DFT results

According to MACE-MPA-0 (machine-learned potential), BaCaNb2O6 (P4mm) (remark: without LO-TO splitting) has a top zone-centre optical mode of 581 cm⁻¹. According to MACE-MPA-0 (machine-learned potential), NbP (niobium phosphide) (I4<sub>1</sub>md) (remark: without LO-TO splitting) has a top zone-centre optical mode of 280 cm⁻¹. Experiment gives it a highest zone-centre phonon of 389.2 cm⁻¹ (non-centrosymmetric body-centred tetragonal (NbAs type), single crystal, 300 K, polarized micro-Raman). According to GGA-PBE, AlSb (aluminum antimonide) (Cmcm) (remark: without LO-TO splitting) has a top zone-centre optical mode of 242 cm⁻¹. In experiments on AlSb (F-43m), the highest zone-centre phonon is 319 cm⁻¹ (infrared reststrahlen reflectivity). At the PET-MAD-S 1.6 (machine-learned potential) level, CsCuTiN<sub>2</sub> (cesium copper titanium nitride) (P-4m2) (remark: without LO-TO splitting) shows a top zone-centre optical mode of 517 cm⁻¹.